First-principles data

- h-RuScSi (10-10) surface, 5.9-Å-thick slab: HISS+SOC calculated bandgap energy 0.00 eV [experimental value: bulk RuScSi (Pnma): band gap 0 eV (a metal, no gap)]
- In3PAs2 (100) surface in Imm2, 4.3-Å-thick slab: vdW-DF-C09 (remark: doubtful: it includes the strain energy of another functional's geometry) specific surface energy 0.60 J/m^2
- lakargiite (calcium zirconium trioxide): PBEsol electron effective mass 0.83 m₀
- InAlSb2 in R3m, Ge substituting for Al (site 2 of 2), 1 in 8: DD-r²SCANH calculated HOMO-LUMO gap 0.000 eV